Calculated properties

Task: estimate the r²SCAN+rVV10 result for C16H20N2O2 in P1, No. 1.
Answer: volume 8 Å^3/atom

Task: estimate the r²SCAN+U result for Tl2Cu(CO3)2 in P21/c.
Answer: volume 14 Å^3/atom
Measurements on it find a volume of 14.33 Å³/atom (diffraction).

Task: estimate the r²SCAN result for Ti7Zn in I4/mmm.
Answer: volume 17 Å^3/atom

Task: estimate the r²SCAN+rVV10 result for NaScSn2Cl8 in P2/m, No. 10.
Answer: volume 27 Å^3/atom

Q: What does r²SCAN+rVV10 give for IrWSe4 in Cm, No. 8?
A: The volume is 22 Å^3/atom.

Q: What does r²SCAN give for RaGa2Sb2O7 in R32, No. 155?
A: The volume is 19 Å^3/atom.

Q: What does r²SCAN give for Eu2Pt3CuSi4 in P-4m2, No. 115?
A: The volume is 18 Å^3/atom.

Q: What does r²SCAN+rVV10 give for Ra4TeSe3 in Pmmm, No. 47?
A: The volume is 41 Å^3/atom.

Task: estimate the r²SCAN result for MgRuIrSn in F-43m.
Answer: volume 16 Å^3/atom

Q: What does r²SCAN give for calcium pentafluoroaluminate in Immm, No. 71?
A: The volume is 13 Å^3/atom.
In experiments on CaAlF5 (C2/c), the volume is 13.09 Å³/atom (diffraction).

Q: What does r²SCAN give for HfZrZn3 in Cmcm, No. 63?
A: The volume is 17 Å^3/atom.

Q: What does r²SCAN give for ScPt2Al2 in P2_1/m, No. 11?
A: The volume is 17 Å^3/atom.

Q: What does r²SCAN+rVV10 give for PtS6Br2 in P-1, No. 2?
A: The volume is 24 Å^3/atom.

Q: What does r²SCAN+rVV10 give for C7H12N6 in P-1?
A: The volume is 8 Å^3/atom.

Task: estimate the r²SCAN result for GdNi4P2 in P4_2/mnm, No. 136.
Answer: volume 13 Å^3/atom

Task: estimate the r²SCAN result for BaZnOSe in P3m1, No. 156.
Answer: volume 23 Å^3/atom